DFT results

DFT-PBEsol gives YAlN2 [P3m1, #156] a calculated energy gap of 1.76 eV. DFT (LDA) gives Heusler TiCu2In [Fm-3m, #225] a calculated energy gap of 0.00 eV. DFT-r2SCAN predicts that B2 GaRu [Pm-3m, #221] has a volume of 13.5 Å^3/atom. Experimentally, it has a volume of 13.64 Å³/atom (diffraction). DFT (LDA) predicts that rock-salt ScN [Fm-3m] has a mean density of states in a window of roughly ±0.2 eV centred on EF of 0.036 states/eV per atom. PBE+SOC predicts that CsCl-type ZrRu has a mean density of states in a window of roughly ±0.2 eV centred on EF of 0.311 states/eV per atom and a mean Fermi velocity ⟨vF⟩ of 6.968 10⁵ m/s. PBE0 predicts that rock-salt thallous bromide [Fm-3m, #225] has a calculated Eg^dir of 3.244 eV. When TlBr (CsCl structure, Pm-3m) is measured, the smallest direct gap is 3.02 eV (4.2 K, X6+ to X6-). PET-OMat-S (machine-learned potential) gives LaZn [Pm-3m, #221] a volume of 26.6 Å^3/atom. When LaZn (Pm-3m) is measured, the volume is 26.37 Å³/atom (diffraction). TASK predicts that HfSiC2 [P3m1, #156] ((0001) plane strained biaxially by -1.6%) has a calculated Eg^dir of 1.605 eV. DFT-PBEsol gives hcp titanium an elastic stiffness c33 of 196.9 GPa, an elastic stiffness c44 of 41.44 GPa, a polycrystalline Poisson's ratio ν (Hill average) of 0.332, a longitudinal wave speed cL in a polycrystal of 6.123 km s⁻¹, a polycrystalline shear wave velocity of 3.068 km s⁻¹ and a ΘD (elastic) of 401.4 K. In the lab, it shows a C33 of 180.7 GPa (single crystal, 300 K), a C44 of 46.7 GPa (single crystal, 300 K), a Poisson's ratio of 0.33 (hcp), a longitudinal speed of sound of 6021 m/s (hcp, polycrystal), a transverse speed of sound of 3.1 km/s (iodide titanium crystal bar) and a Debye temperature of 415 K (α, A3). HSE06@PBE gives zinc-blende CdS [F-43m] (+4.5% biaxial strain in the (001) plane) a calculated energy gap of 1.78 eV. Experimentally, unstrained CdS (zincblende, F-43m) has a band gap of 2.37 eV. PET-OMAD-S (machine-learned potential) predicts that zinc-blende ZnS (at 2.5 GPa) has a longitudinal wave speed cL in a polycrystal of 5.488 km s⁻¹, a polycrystalline shear wave velocity of 2.753 km s⁻¹ and a ΘD (elastic) of 346.8 K. Experiment gives ZnS (F-43m) at ambient pressure a longitudinal speed of sound of 5.398 km/s (295 K, Voigt-Reuss-Hill average of measured elastic constants) and a transverse speed of sound of 2.776 km/s (295 K, Voigt-Reuss-Hill average of measured elastic constants). Experiment gives ZnS (zincblende, F-43m) at ambient pressure a Debye temperature of 315 K. DFT-PBEsol gives hcp Zn [P63/mmc] a phonon-limited in-plane resistivity ρab at 300 K of 5.200 micro-ohm cm, a ρph(300 K) along c of 5.812 micro-ohm cm, a total EPC strength λ of 0.390 and an electronic mean free path at T = 300 K of 18.43 nm. When it is measured, the resistivity is 5.9 μΩ cm (hexagonal, single crystal, in the basal plane, 298 K), the resistivity is 6 μΩ cm (along c, heading says room temperature, text says near 0 C) and the electron–phonon coupling constant is 0.38 (by McMillan's formula, from Tc and Debye temperature, mu* = 0.1). WC gives Al2AsSb [P-4m2, #115] (at 4 GPa) a calculated energy gap of 0.57 eV. DFT-PBEsol gives WSiC2 [P3m1, #156] a ΘD (elastic) of 531.5 K. DFT-PBEsol gives IrCuAl [F-43m, #216] a bulk modulus B of 173 GPa. DFT-PBEsol gives lonsdaleite elemental silicon ((10-10) plane strained biaxially by +3%) a volume of 20.9 Å^3/atom. Measurements on unstrained Si (Fd-3m) find a volume of 20.02 Å³/atom (298 K, diffraction). r²SCAN+rVV10 gives Hf2VCN2 [P3m1] a volume of 10.8 Å^3/atom. RPBE gives TaNbN [P3m1, #156] a mean density of states in a window of roughly ±0.2 eV centred on EF of 0.421 states/eV per atom and a mean Fermi velocity ⟨vF⟩ of 5.961 10⁵ m/s. SCAN predicts that MgSnO2 [P-4m2, #115] (at the lattice parameters of MgZnO2) has a mean density of states in a window of roughly ±0.2 eV centred on EF of 0.127 states/eV per atom. DFT-PBEsol gives carbon dioxide-V an elastic stiffness c33 of 307.1 GPa, an elastic stiffness c44 of 169.0 GPa, a polycrystalline Poisson's ratio ν (Hill average) of 0.166, a longitudinal wave speed cL in a polycrystal of 9.957 km s⁻¹, a polycrystalline shear wave velocity of 6.303 km s⁻¹ and a ΘD (elastic) of 1049 K. Experimentally, CO2 (Pa-3) has a Poisson's ratio of 0.26 (80 K), a longitudinal speed of sound of 2.9 km/s (80 K, sound velocity measurement by Yamashita and Kato) and a transverse speed of sound of 1.65 km/s (80 K, sound velocity measurement by Yamashita and Kato). Experimentally, CO2 (solid, Pa-3) has a Debye temperature of 140 K (calorimetric, from low-temperature heat capacity). DFT-PBEsol predicts that Ti3InN4 [Pm-3m, #221] has a mean density of states in a window of roughly ±0.4 eV centred on EF of 0.454 states/eV per atom, a Voigt–Reuss–Hill shear modulus of 151.6 GPa, a modulus of elasticity (Hill average) of 380.5 GPa, a highest phonon frequency at q = 0 for the cell used in the calculation of 631.9 cm⁻¹, a TiN–InN mixing energy (Fm-3m endmembers as reference) of 262.5 meV per atom and a polycrystalline Poisson's ratio ν (Hill average) of 0.255. DFT-PBEsol gives Hf2MoTiN4 [I4/mmm] a density of 10.95 g/cm3, a mean NN distance of 2.165 Å, a cell parameter a of 4.395 Å, a lattice parameter c of 8.744 Å and an average Mo-site bond length (6 nearest neighbors) of 2.213 Å. DFT-PBEsol predicts that wurtzite GaN [P63mc] (-0.75% biaxial strain in the (0001) plane) has a ΘD (elastic) of 616.5 K. In the lab, unstrained GaN (wurtzite, P63mc) shows a Debye temperature of 600 K. DFT-PBEsol predicts that Li4H3Cl [Pm-3m, #221] has a volume of 11.2 Å^3/atom. PET-OMat-S (machine-learned potential) gives rock-salt CaS [Fm-3m] (+1.6% biaxial strain in the (111) plane) a κl,avg (300 K) of 18.22 W m-1 K-1, a lattice thermal conductivity κ⊥ (normal to c) at 300 K of 18.11 W m-1 K-1, a c-axis component of the lattice thermal conductivity tensor at 300 K of 18.44 W m-1 K-1 and an average lattice thermal conductivity of the isotopically pure crystal at 300 K of 19.30 W m-1 K-1. DFT-r2SCAN predicts that β-cobalt monoaluminide has a basal-plane ρλ of 19.55 10⁻¹⁶ Ω m² and a c-axis resistivity–mean free path product of 19.33 10⁻¹⁶ Ω m². DFT-PBEsol gives beryllium (Be) [P6_3/mmc, #194] a bulk modulus B of 124 GPa. Experiment gives Be (P63/mmc) a bulk modulus of 119 GPa (isothermal). DFT-PBEsol predicts that wurtzite aluminium nitride [P6_3mc, #186] has a calculated Eg^dir of 4.076 eV. In the lab, it shows a band gap of 6.2 eV (2H, direct). LDA (VWN) gives NiCuRu [P3m1] a mean density of states in a window of roughly ±0.2 eV centred on EF of 1.138 states/eV per atom and a mean Fermi velocity ⟨vF⟩ of 3.093 10⁵ m/s. HSE06@PBE predicts that spinel zinc gallium oxide [Fd-3m, #227] has a calculated Eg^dir of 4.452 eV. PET-OMat-S (machine-learned potential) predicts that TiRhCoAl [P4mm, #99] (remark: without LO-TO splitting) has a highest optical phonon frequency at Γ of 368 cm⁻¹. DFT-PBEsol gives GaAlN2 [R-3m] an elastic stiffness c33 of 588.4 GPa, an elastic stiffness c44 of 146.1 GPa, a polycrystalline Poisson's ratio ν (Hill average) of 0.211, a longitudinal wave speed cL in a polycrystal of 9.103 km s⁻¹, a polycrystalline shear wave velocity of 5.511 km s⁻¹ and a ΘD (elastic) of 876.7 K.